DFT results

1. monoclinic BaNb₂O₆ (barium metaniobate) [C2/m]: r2SCAN+rVV10 volume 14.4 Å³/atom; vs measured: BaNb2O6 (P21/c): volume = 13.86 Å³/atom (diffraction)
2. LiPdIn2 [Fm-3m]: r2SCAN volume 17.6 Å³/atom
3. hexagonal HfBe₂H [P-6m2]: rev-vdW-DF2 volume 9.8 Å³/atom
4. monoclinic Rb₂ZnSiTe₄ [C2]: r2SCAN volume 38.4 Å³/atom
5. trigonal Bi₂Po [P-3m1]: r2SCAN volume 37.3 Å³/atom
6. tetragonal ZnAu₂SiO₄ [P4₂/nnm]: r2SCAN volume 14.0 Å³/atom
7. trigonal Sn₂Sb₂Po₅ [P-3m1]: optB86b-vdW volume 34.5 Å³/atom
8. orthorhombic RbBi₂F₇ [Pmmn]: PBEsol volume 18.1 Å³/atom